Pt2K2RbCsTe4 [#5] ((010) plane strained biaxially by +1%, remaining dimensions unchanged) was studied in HSE06, where its computed smallest direct gap equals 1.998 eV, its energy relative to the unstrained cell equals 1.569 meV/atom and its mean in-plane stress, positive in tension equals 0.695 GPa.

Within AM05, Mo2ZnMgO8 [#3] ([010]–[001] shear strain: +2.25%) is found to have a computed smallest direct gap of 2.357 eV.

Within WC, CsAuSe2 [P4/mbm] (at 2 GPa) is found to have a computed smallest direct gap of 1.223 eV.

Measurements on unstrained CuBS2 (I-42d) find a band gap of 3.61 eV (powder, UV-Vis diffuse reflectance). chalcopyrite CuBS2 (biaxial ε∥ = +1.6%, (100) plane) was studied in HSE06, where its computed smallest direct gap equals 2.885 eV, its energy relative to the unstrained cell equals 3.921 meV/atom and its mean in-plane stress, positive in tension equals 2.888 GPa.

CdZnTe2 [Pna21] (-1.2% uniaxial strain along [001]) was studied in LDA, where its computed smallest direct gap equals 0.777 eV.

Within DD-r²SCANH, CuRb4CsSb2 [#166] ([0001]–[1-100] shear strain: +2.25%) is found to have a computed smallest direct gap of 2.069 eV.

Within HSE06, InCd2KS4 [#121] is found to have a computed smallest direct gap of 2.322 eV.

CsAgAu2Se2 [C2/m] was studied in DD-RSH-CAM, where its computed smallest direct gap equals 3.520 eV.

C6H4N2O4 [#14] was studied in r²SCAN+D4, where its computed smallest direct gap equals 2.775 eV.

B2SbAs [#8] was studied in HSE12s, where its computed smallest direct gap equals 1.215 eV and its hole mass (harmonic mean over directions) equals 0.280 m_e.

ZrK2Cl4Br2 [#87] was studied in PBEsol, where its computed smallest direct gap equals 3.248 eV.

Li2SiS3 [Cmc21] was studied in HSE06, where its computed smallest direct gap equals 4.406 eV.